Compound	Symmetry	System	experiment	Method	Result
Ba<sub>2</sub>TiTaO<sub>6</sub>	P4/mmm	biaxially strained by -0.5% in the (001) plane	-	PBEsol	density of states within about 0.2 eV of the Fermi level 0.212 states/eV per atom; energy relative to the unstrained cell 0.974 meV/atom; mean in-plane stress, positive in tension -2.029 GPa
Co	Im-3m	-	Co (Im-3m): ordered moment 1.7 μB (film, for Co)	PBE	density of states within about 0.2 eV of the Fermi level 1.502 states/eV per atom; mean Fermi velocity 3.203 10⁵ m/s; spin polarisation near the Fermi level -80.53 %; largest spin moment on one atom 1.765 μB
NbSiC<sub>2</sub>	P6<sub>3</sub>mc	P = 5 GPa	-	PBE	density of states within about 0.2 eV of the Fermi level 0.414 states/eV per atom
CoNi<sub>2</sub>Si<sub>6</sub>	I4/mmm	biaxially strained by +0.5% in the (110) plane	-	r²SCAN	density of states within about 0.2 eV of the Fermi level 0.140 states/eV per atom
Cu2AsBr	P3m1	-1.5% strain applied along the [11-20] axis	-	PBEsol	density of states within about 0.2 eV of the Fermi level 0.325 states/eV per atom; mean Fermi velocity 5.386 10⁵ m/s; energy relative to the unstrained cell 0.281 meV/atom; uniaxial stress, positive in tension -0.290 GPa
V<sub>3</sub>Mo	Fm-3m	-	-	r²SCAN	density of states within about 0.2 eV of the Fermi level 1.405 states/eV per atom; mean Fermi velocity 4.259 10⁵ m/s
body-centered cubic nickel	-	-	Ni (fcc, Fm-3m): ordered moment 0.6 μB (for Ni, 0 K, neutron diffraction)	PBE	density of states within about 0.2 eV of the Fermi level 1.612 states/eV per atom; mean Fermi velocity 2.779 10⁵ m/s; spin polarisation near the Fermi level -57.41 %; largest spin moment on one atom 0.545 μB
Mg<sub>2</sub>Co<sub>3</sub>Ni<sub>3</sub>C<sub>2</sub>	P-4m2	-	-	LDA	density of states within about 0.2 eV of the Fermi level 0.622 states/eV per atom